LDA run on Na2HgSiO4 (#20) (remark: doubtful: it includes the strain energy of another functional's geometry) finished: formation energy = -2.2 eV per atom
PET-OMat-S (machine-learned potential) run on GeVCSn (#156) finished: lowest optical phonon at the zone centre (negative if imaginary) = 49.31 cm⁻¹
PBEsol run on Fe2Pd3Ag3 (#99), at the lattice parameters of Fe2Co3Ag3 finished: density of states within about 0.2 eV of the Fermi level = 1.162 states/eV per atom, largest spin moment on one atom = 3.184 μB
PBE run on ZrN (P63/mmc) finished: density of states within about 0.2 eV of the Fermi level = 0.371 states/eV per atom
LDA run on In2NAs (P3m1), on the lattice of In2NP finished: density of states within about 0.2 eV of the Fermi level = 0.164 states/eV per atom, mean Fermi velocity = 4.052 10⁵ m/s
PBE run on YPtBi (F-43m) (remark: without LO-TO splitting) finished: highest zone-center phonon frequency = 155 cm⁻¹
PBEsol run on La4Pt3O10 (#139), at the lattice parameters of La4Ni3O10 finished: mean distance to the nearest neighbour = 2.061 Å, mean distance from the Pt site to its 6 nearest neighbours = 1.965 Å
PBE run on Mg3Cd3SeTe5 (#156), +1.5% [11-20]/[1-100] shear strain finished: hole mass (harmonic mean over directions) = 0.328 m_e, energy relative to the unstrained cell = 0.308 meV/atom, shear stress = 0.188 GPa
SevenNet-l3i5 (machine-learned potential) run on Cu2PbO2 (#15) finished: volume = 16 Å³ per atom [lab value: volume = 15.08 Å³/atom (diffraction)]
Stillinger-Weber (force field) run on Cd3ZnSe4 (#156) finished: volume = 26 Å³ per atom
PBE run on LuScGaAlO6 (#8) (remark: doubtful) finished: hole mass (harmonic mean over directions) = 2.770 m_e
r²SCAN run on V4C2AsCl (P-6m2) finished: volume = 12 Å³ per atom